DFT results

With PET-OMAD-S (machine-learned potential), we obtain for AgGaO2 (space group I-42d) a volume per atom of 13 Å3/atom. Experiment gives AgGaO2 (Pna21) a volume of 13.59 Å³/atom (293 K, diffraction).